Q: What does DD-r2SCANH give for ZrTiHfS6 (space group Cm, No. 8)?
A: The calculated smallest direct gap is 1.317 eV.

Task: estimate the rVV10 result for tin(II) oxide (SnO) (space group Pca21, No. 29) (pressure: 6 GPa).
Answer: calculated smallest direct gap 1.727 eV
As measured, SnO (P4/nmm) at ambient pressure has a smallest direct gap of 2.27 eV.

Q: What does DSH give for GaAlB2N4 (space group R3m) (+1% biaxial strain in the (0001) plane, other dimensions held)?
A: The calculated smallest direct gap is 5.672 eV.

Q: What does hybrid DFT (HSE06) give for m-hafnium dioxide (+3% [001] uniaxial strain)?
A: The calculated smallest direct gap is 5.831 eV.
As measured, unstrained HfO2 (monoclinic, P21/c) has a smallest direct gap of 5.61 eV (powder, 300 K, diffuse reflectance).

Q: What does HISS give for Cu2SiS3 (space group Cmc21, No. 36)?
A: The calculated smallest direct gap is 3.084 eV.
In the lab, Cu2SiS3 (Cc) shows a band gap of 2.56 eV (powder).

Task: estimate the LAK result for silver gallium diselenide (AgGaSe2) (space group P-4m2, No. 115) (+2.4% [110] uniaxial strain).
Answer: calculated smallest direct gap 0.525 eV
Measurements on unstrained AgGaSe2 (I-42d) find a band gap of 1.8 eV.

Task: estimate the DD-RSH-CAM result for CsRb2InI6 (space group R3, No. 146).
Answer: calculated smallest direct gap 4.372 eV

Q: What does B1WC give for RbMgBi (space group P4/nmm, No. 129) (biaxially strained by -1.5% in the (110) plane)?
A: The calculated smallest direct gap is 1.254 eV, the strain energy per atom is 2.557 meV/atom and the average in-plane stress (tensile positive) is -0.752 GPa.

Task: estimate the DFT-PBEsol result for YInN2 (space group I41/amd, No. 141).
Answer: calculated smallest direct gap 1.411 eV

Q: What does DD-r2SCANH give for ZrHfS3Se (space group P3m1, No. 156)?
A: The calculated smallest direct gap is 2.014 eV.

Task: estimate the optPBE-vdW result for Cd3Se2Te (space group P3m1, No. 156) (remark: doubtful: the gap is so narrow that the bands may be crossed or inverted).
Answer: calculated smallest direct gap 0.015 eV

Q: What does HSE12s give for MgBeSn2As4 (space group I-4, No. 82)?
A: The calculated smallest direct gap is 1.300 eV and the directionally averaged hole effective mass (harmonic mean) is 0.197 mₑ.

Q: What does r2SCANh give for Ga2NAs (space group P-4m2) (remark: doubtful: the k-mesh, or the interpolation on it, may be too coarse)?
A: The calculated smallest direct gap is 0.234 eV.

Q: What does DFT-PBEsol give for Ga5P2As3 (space group C2, No. 5)?
A: The calculated smallest direct gap is 0.954 eV.
In experiments on GaAs0.6P0.4 (alloy, F-43m), the band gap is 1.91 eV (300 K).

Task: estimate the HISS result for AgSr2LaSe4 (space group P2/m, No. 10).
Answer: calculated smallest direct gap 2.552 eV, directionally averaged hole effective mass (harmonic mean) 0.563 mₑ, Hill-averaged shear modulus GH 24.02 GPa, Hill Young's modulus EH 62.19 GPa, Poisson's ratio from the Hill-averaged bulk and shear moduli 0.295 and longitudinal acoustic velocity (polycrystalline average) 3.937 km s⁻¹

Q: What does mTASK give for HfSnO4 (space group I41/amd)?
A: The calculated smallest direct gap is 4.298 eV.